{"compound": "AlGaO6Sc2", "space_group": "Cm, #8", "system": "at 2.5 GPa", "method": "PBE0", "calculated smallest direct gap [eV]": 6.237}
{"compound": "CuO", "space_group": "P42/mmc, #131", "system": "-2% uniaxial deformation along [110]", "method": "PBEsol", "near-Fermi-level density of states (DOS, window half-width ≈ 0.2 eV) [states/eV per atom]": 0.561, "mean Fermi velocity ⟨v_F⟩ [10⁵ m/s]": 2.956}
{"compound": "HfO4Zr", "space_group": "P-4m2, #115", "system": "under biaxial strain of +1.6% in the (001) plane", "method": "WC", "electron effective mass [m_e]": 0.82}
{"compound": "xenotime O4PY", "method": "SevenNet-l3i5 (machine-learned potential)", "mean atomic volume [Å^3/atom]": 12.3, "measured": "volume 11.87 Å³/atom (diffraction)"}